| Formula | Space group | Method | Remark | B0 [GPa] | observed |
|---|---|---|---|---|---|
| GaAlP2 | P-4m2 | PET-OMat-S (machine-learned potential) | - | 78 | - |
| rhombohedral ordered In0.5Ga0.5AlO3 | R3, rhombohedral | SevenNet-0 (machine-learned potential) | - | 189 | - |
| cubic ruthenium iron cobalt silicide (RuFeCoSi) | F-43m, cubic | MACE-MPA-0 (machine-learned potential) | - | 241 | - |
| orthorhombic SnHfSi2O8 | Immm, orthorhombic | MACE-MPA-0 (machine-learned potential) | - | 226 | - |
| monoclinic ordered In0.125Ga0.375Al0.5P0.75As0.25 | Pm, monoclinic | GFN1-xTB (tight binding) | - | 68 | - |
| orthorhombic intermetallic Fe3CoPtNi | Amm2, orthorhombic | EAM (force field) | - | 159 | - |
| rhombohedral ZnBe3STe3 | R3m, rhombohedral | RPBE | doubtful | 83 | - |
| rhombohedral magnesium osmium oxide (MgOsO3) | R-3c, rhombohedral | MACE-MPA-0 (machine-learned potential) | - | 179 | - |
| K2AlInTe4 | I-42m | PBE | - | 17 | - |
| Ag4Al3GaSe4Te4 | C2 | PET-OMat-S+D3(BJ) (machine-learned potential) | - | 50 | - |
| In2Al2AsP2Sb | Pm | PBEsol | - | 64 | - |
| monoclinic Al2GaB2N5 | Cm, monoclinic | PBEsol | - | 248 | - |
| tetragonal MoTaW2Ge2Si6 | I4mm, tetragonal | MACE-MPA-0 (machine-learned potential) | - | 246 | - |
| gallium antimonide | - | PBE | - | 44 | bulk modulus = 57 GPa |
| B4As3N | P-43m | PBEsol | - | 169 | - |
| Na4BaSrCd2Sb4 | Pm | SevenNet-l3i5 (machine-learned potential) | - | 26 | - |
| ZrTiO4 | Pmc21 | PBEsol | - | 42 | ZrTiO4 (columbite-type (alpha-PbO2), disordered cations, Pbcn): bulk modulus = 144 GPa (ceramic, 300 K, high-pressure x-ray diffraction) |
| monoclinic ordered Cd0.5Zn0.5WO4 | P2, monoclinic | PET-OMat-S+D3(BJ) (machine-learned potential) | - | 134 | - |
| monoclinic beryllium zinc oxide (BeZn3O4) | Cm, monoclinic | SevenNet-l3i5 (machine-learned potential) | - | 140 | - |
| B1 niobium monocarbide | - | PBEsol | - | 322 | bulk modulus = 296 GPa |
| cubic lead aluminum tantalum oxide (Pb2AlTaO6) | Fm-3m, cubic | PBEsol | - | 188 | - |
| monoclinic ordered In0.8Ga0.2P0.4Sb0.6 | Cm, monoclinic | PET-OMAD-S (machine-learned potential) | - | 50 | - |
| cubic magnesium silicide | Fm-3m, cubic | MACE-MPA-0+D3(BJ) (machine-learned potential) | - | 56 | bulk modulus = 57 GPa |
| tetragonal potassium tetrafluorogallate | I-4m2, tetragonal | PET-MAD-S 1.6 (machine-learned potential) | - | 28 | - |
| Ba2RuSnO6 | Fm-3m | SevenNet-0 (machine-learned potential) | - | 138 | - |
| orthorhombic SiGeCO2 | C2221, orthorhombic | MACE-MPA-0+D3(BJ) (machine-learned potential) | - | 64 | - |
| cubic ordered Si0.5Sn0.5 | F-43m, cubic | GFN1-xTB (tight binding) | - | 64 | - |
| orthorhombic intermetallic CaZn3Pd2 | Cmmm, orthorhombic | PET-OMat-S (machine-learned potential) | - | 84 | - |
| monoclinic palladium mercury cobalt oxide (Pd2HgCoO4) | C2/m, monoclinic | PET-OMAD-S (machine-learned potential) | - | 134 | - |
| orthorhombic intermetallic PdAuIn8 | C222, orthorhombic | MACE-MPA-0 (machine-learned potential) | - | 42 | - |
| cubic ordered Mg0.5Cd0.5Al2S4 | F-43m, cubic | PET-OMAD-S (machine-learned potential) | - | 82 | - |
| triclinic HgZnCd4SSe5 | P1, triclinic | Stillinger-Weber (force field) | - | 57 | - |